{"compound": "CdTe", "measured": "band gap = 1.5 eV (sphalerite, at Γ)", "method": "GW (G₀W₀@PBE)", "theoretical min. direct gap [eV]": 1.204}
{"compound": "HfZrO4", "space_group": "Cmmm, orthorhombic", "system": "uniaxial strain ε = +2% along [001]", "method": "HSE06@PBE", "theoretical min. direct gap [eV]": 5.556}
{"compound": "O3-NaRhO2", "system": "(0001) biaxial strain, ε = +1.5%", "measured": "unstrained NaRhO2 (R-3m): band gap = 1.8 eV (298 K, UV-vis diffuse reflectance)", "method": "HSE06@PBE", "theoretical min. direct gap [eV]": 3.251}
{"compound": "Zr3Si3N8", "space_group": "P-6, hexagonal", "system": "(0001) biaxial strain, ε = -1.6%", "method": "HSE06@PBE", "theoretical min. direct gap [eV]": 3.249}
{"compound": "GaAlN2", "space_group": "Pmn21", "method": "GW (G₀W₀@PBE)", "theoretical min. direct gap [eV]": 4.109}
{"compound": "Ga2PAs", "space_group": "P3m1, trigonal", "system": "(0001) biaxial strain, ε = +4.5%", "measured": "GaP0.5As0.5 (alloy, F-43m): smallest direct gap = 2.04 eV (polycrystal, 1e+17 carriers per cm³, 300 K, electroreflectance)", "method": "LDA", "theoretical min. direct gap [eV]": 0.277}
{"compound": "chalcopyrite MgSiAs2", "space_group": "I-42d, tetragonal", "measured": "band gap = 1.83 eV", "method": "GLLB-SC", "theoretical min. direct gap [eV]": 2.158}
{"compound": "Y3Sc5N8", "space_group": "Cmm2, orthorhombic", "method": "HSE03", "theoretical min. direct gap [eV]": 0.710}
{"compound": "InGa2P2As", "space_group": "P3m1, trigonal", "system": "at 6 GPa", "method": "GW (G₀W₀@PBE)", "theoretical min. direct gap [eV]": 1.038}
{"compound": "ZnCd3Se4", "space_group": "I-42m", "method": "PBE+D3(BJ)", "theoretical min. direct gap [eV]": 0.689}
{"compound": "InScN2", "space_group": "Pna21, orthorhombic", "method": "PBEsol", "theoretical min. direct gap [eV]": 2.177}
{"compound": "Al2NP", "space_group": "P3m1", "method": "B3LYP", "theoretical min. direct gap [eV]": 0.939}
{"compound": "Mg2STe", "space_group": "P3m1, trigonal", "method": "GW (G₀W₀@LDA)", "theoretical min. direct gap [eV]": 2.602}
{"compound": "ZrSn2SSe5", "space_group": "P3m1", "method": "HSE06", "theoretical min. direct gap [eV]": 1.524}
{"compound": "Cs3RbLi2In2I12", "space_group": "R3m, rhombohedral", "method": "r²SCAN+rVV10", "theoretical min. direct gap [eV]": 1.441}
{"compound": "HfZr3Se8", "space_group": "Amm2, orthorhombic", "method": "HSE06@PBE", "theoretical min. direct gap [eV]": 1.328}
{"compound": "SnGe", "space_group": "P63mc", "system": "+2.4% biaxial strain in the (11-20) plane, other dimensions held", "method": "B3PW91", "theoretical min. direct gap [eV]": 0.341}
{"compound": "dolomite-type MgCdC2O6", "space_group": "R-3", "method": "LDA", "theoretical min. direct gap [eV]": 4.630}
{"compound": "MgCdS2", "space_group": "P3m1", "method": "PBE+D2", "theoretical min. direct gap [eV]": 1.915}
{"compound": "Ca2OF2", "space_group": "Cmmm, orthorhombic", "system": "at 3 GPa", "method": "PBE+D3", "theoretical min. direct gap [eV]": 3.393}
{"compound": "rhombohedral CsGeCl3", "space_group": "R3m", "system": "+1.5% uniaxial strain along [1-100], other dimensions held", "method": "LDA", "theoretical min. direct gap [eV]": 2.037}
{"compound": "cubic perovskite BaTiO3", "system": "(001) biaxial strain, ε = -4.5%", "measured": "unstrained BaTiO3 (Pm-3m): band gap = 3.41 eV (thermal gap from high-temperature equilibrium conductivity (above 600 C), conductivity minimum vs PO2)", "method": "r²SCAN0", "theoretical min. direct gap [eV]": 4.305}
{"compound": "Ruddlesden-Popper Sr2ZrO4", "space_group": "I4/mmm, tetragonal", "system": "[110] axis strained by +1%, remaining dimensions unchanged", "method": "revPBE", "theoretical min. direct gap [eV]": 3.372}
{"compound": "Rb3LiGe4", "space_group": "Pnma, orthorhombic", "method": "HSE06", "theoretical min. direct gap [eV]": 1.644}